Computed values

Compound, Symmetry, Functional, Remark, ΔEf [eV atom⁻¹], lab value
CdSnO2, "P4/nmm, No. 129", DFT-LDA, doubtful: it includes the strain energy of another functional's geometry, -1.2, -
wurtzite InAs, "P63mc, No. 186", DFT (PBE), -, -0.2, "InAs (F-43m): formation enthalpy -60 kJ/mol (at 298 K, by tin solution calorimetry)"
Ga3ScAl2N6, P31m, DFT (PBEsol), -, -1.1, -
Ca3MnVO6, R-3c, PBE+U, -, -2.9, -
HfGe2SiO8, "C2, No. 5", DFT (PBEsol), -, -2.4, -
MgCdZn2O4, "P4mm, No. 99", DFT (PBE), doubtful: it includes the strain energy of another functional's geometry, -1.5, -
InAlP2, "R-3m, No. 166", PET-OMAD-S (machine-learned potential), -, -0.2, -
Sr3Zr3In2N2, "P-4m2, No. 115", DFT-LDA, doubtful: it includes the strain energy of another functional's geometry, -0.7, -